Simulation summary

When Ga2Se2Te (space group I41md) (-0.5% biaxial strain in the (100) plane) is calculated with DFT-HSE06, the lattice constant c is 10.83 Å, the density is 4.840 g/cm³, the mean distance to the nearest neighbour is 2.452 Å, the shortest distance from Ga to its first shell of neighbours is 2.424 Å, the longest distance from Ga to its first shell of neighbours is 2.568 Å and the strain normal to the (100) plane is 0.226 %. Measurements on unstrained Ga2Se2Te (I41md) find a = 7.261, c = 10.72 Å (diffraction).